Simulation summary

compound, symmetry, case, functional, remark, highest zone-center phonon [cm⁻¹], experiment
InGaN2, P3m1, -1% biaxial strain in the (10-10) plane, GFN1-xTB (tight binding), without LO-TO splitting, 476, -
Pb2TiHfO6, P4/mmm, -, MACE-MPA-0 (machine-learned potential), without LO-TO splitting, 718, -
Al5P3As2, R3m, -, MACE-MPA-0 (machine-learned potential), without LO-TO splitting, 434, -
MgZnSe2, P6_3mc, under biaxial strain of +3.6% in the (0001) plane, PBEsol, without LO-TO splitting, 306, -
wurtzite LiCl, -, under +1.5% shear between [0001] and [11-20], PBEsol, without LO-TO splitting, 373, "LiCl (Fm-3m): highest zone-centre phonon 201 cm⁻¹ (film, far-infrared transmission)"
LiPt4PBi2, P4/mmm, -, MACE-MPA-0 (machine-learned potential), without LO-TO splitting, 289, -
RuNiAl2, P4/mmm, -, MACE-MPA-0 (machine-learned potential), without LO-TO splitting, 375, -
Ga8P3NAs4, R3m, -, MACE-MPA-0 (machine-learned potential), without LO-TO splitting, 370, -